Calculated properties

compound	space group	method	volume per atom [A^3/atom]	experiment
orthorhombic Ag$_3$PS$_4$	Pmn2$_1$	MACE-MPA-0 (machine-learned potential)	22.2	volume = 21.32 Å³/atom (diffraction)